First-principles data

According to DFT (PBEsol), HfSi2O6 (space group C222) has an atomic volume of 17.0 A^3/atom.
According to DFT (PBE), rock-salt RbCl (space group Fm-3m) has an atomic volume of 37.4 A^3/atom. In the lab, it shows a volume of 35.63 Å³/atom (diffraction).
According to PET-MAD-S 1.6 (machine-learned potential), Sn2GePb (space group R3m) has an atomic volume of 34.0 A^3/atom.
At the rev-vdW-DF2 level, ReSSe (space group P6_3mc) (at a pressure of 1 GPa) shows an atomic volume of 18.2 A^3/atom.
According to LAK, InGaAsSb (space group Pmm2) (+1.5% isotropic strain within the (001) plane) has an atomic volume of 30.9 A^3/atom.
According to PBEsol+D3, CaAl2Si2 (space group P-3m1) (+2% biaxial strain in the (0001) plane) has an atomic volume of 20.9 A^3/atom. Experimentally, unstrained CaAl2Si2 (P-3m1) has a volume of 21.11 Å³/atom (diffraction).
According to DFT (PBEsol), pyrite-type PtBi2 (space group Pa-3) has an atomic volume of 25.3 A^3/atom. As measured, it has a volume of 25.08 Å³/atom (diffraction).
According to rev-vdW-DF2, FeCo3 (space group Pmm2) (+1% isotropic strain within the (001) plane) has an atomic volume of 10.9 A^3/atom.
According to rigid-ion Morse (force field), α-PbO2-type SnO2 (space group Pbcn) has an atomic volume of 11.8 A^3/atom. When SnO2 (P42/mnm) is measured, the volume is 11.92 Å³/atom (diffraction).
According to MACE-MPA-0 (machine-learned potential), Pb2InNbO6 (space group P4/mmm) has an atomic volume of 14.4 A^3/atom.
According to PET-MAD-S 1.6 (machine-learned potential), h-WO3 (space group P6/mmm) has an atomic volume of 14.9 A^3/atom. Measurements on it find a volume of 14.99 Å³/atom (diffraction).
According to DFT (PBEsol), AlB2-type ScB2 has an atomic volume of 9.8 A^3/atom. Experimentally, ScB2 (P6/mmm) has a volume of 10.08 Å³/atom (diffraction).
At the PET-MAD-S 1.6 (machine-learned potential) level, SiO2 (space group P1) (-1.2% isotropic strain within the (001) plane) shows an atomic volume of 16.8 A^3/atom. Experimentally, unstrained SiO2 (P1) has a volume of 14.74 Å³/atom (diffraction).
According to DFT (PBEsol), hcp Ni has an atomic volume of 10.4 A^3/atom. In the lab, Ni (Fm-3m) shows a volume of 10.94 Å³/atom (diffraction).
According to DFT (PBE), Ni4N (space group P-43m) has an atomic volume of 10.9 A^3/atom.
According to SevenNet-l3i5+D3(BJ) (machine-learned potential), In7NP3As3 (space group Imm2) has an atomic volume of 24.9 A^3/atom.
At the DFT (PBE) level, Ni2AuIn3 (space group Cmmm) shows an atomic volume of 19.4 A^3/atom.
According to SevenNet-l3i5 (machine-learned potential), LiNbBr6 (space group R-3) has an atomic volume of 30.5 A^3/atom.
At the MACE-MPA-0 (machine-learned potential) level, Ti7IrSi8 (space group Pm) shows an atomic volume of 14.5 A^3/atom.
At the r2SCAN meta-GGA level, Al4TeSeS2 (space group Fmm2) shows an atomic volume of 25.0 A^3/atom.
At the DFT (PBE) level, AgAl (space group R-3m) (+2.4% [0001] uniaxial strain) shows an atomic volume of 17.1 A^3/atom.
According to GFN1-xTB (tight binding), SiSn (space group P6_3mc) has an atomic volume of 27.5 A^3/atom.
At the MACE-MPA-0 (machine-learned potential) level, TaCrN2 (space group P-6m2) (at a pressure of 6 GPa) shows an atomic volume of 9.8 A^3/atom.
At the rev-vdW-DF2 level, MgSnS2 (space group P4mm) (at 1 GPa) shows an atomic volume of 23.4 A^3/atom.